DFT results

compound; symmetry; case; observed; functional; remark; result
ScCuCdAl; F-43m, No. 216; in the unit cell of ScAuCdAl; -; GGA-PBEsol; -; "mean distance to the nearest neighbour 2.874 Å; mean distance from the Cu site to its 8 nearest neighbours 2.874 Å"
β-Pb3P2O8; R-3m, No. 166; +2% (11-20) biaxial strain; -; rev-vdW-DF2; doubtful; hole mass (harmonic mean over directions) 1.748 m_e
Sb2WO6; Aea2, No. 41; -; Sb2WO6 (P-1): highest zone-centre phonon 884 cm⁻¹ (nanostructure, 295 K, Raman); PET-OMAD-S (machine-learned potential); without LO-TO splitting; highest zone-center phonon 982 cm-1
Sr3CdF8; Pm-3m, No. 221; in the unit cell of Ca3CdF8; -; HSE06@PBE; -; calculated smallest direct gap 7.626 eV
Fe5Co2Ni3; P2/m; +1% uniaxial strain along [010]; -; PET-OMat-S (machine-learned potential); -; "energy relative to the unstrained cell 0.406 meV/atom; uniaxial stress, positive in tension 1.063 GPa"
C15 CaAl2; Fd-3m, No. 227; -; Young's modulus 85.5 GPa (nanoindentation), C11 97 GPa; GGA-PBE; -; "density of states within about 0.2 eV of the Fermi level 0.458 states/eV per atom; shear modulus (Hill average) 41.71 GPa; Young's modulus (Hill average) 100.2 GPa; elastic constant C11 111.3 GPa; elastic constant C12 28.35 GPa; elastic constant C44 41.87 GPa"
RuNi2Pb; Fm-3m; -; -; vdW-DF; -; formation energy 0.5 eV/atom
hcp Fe; P63/mmc, No. 194; +1.5% (0001) biaxial strain; -; GGA-PBE; -; lowest optical phonon at the zone centre (negative if imaginary) 235.6 cm⁻¹